CrTi3N3 [P4/mmm] / r2SCAN meta-GGA / average volume per atom 10.3 Å3/atom
boron phosphide [P63/mmc] / r2SCAN meta-GGA / average volume per atom 18.8 Å3/atom; vs experimental value: BP (F-43m): volume = 11.77 Å³/atom (diffraction)
BaLaNiRuO6 [R3] / DFT (PBEsol) / average volume per atom 12.1 Å3/atom
Tb2Ir2Zn [Immm] / r2SCAN meta-GGA / average volume per atom 19.9 Å3/atom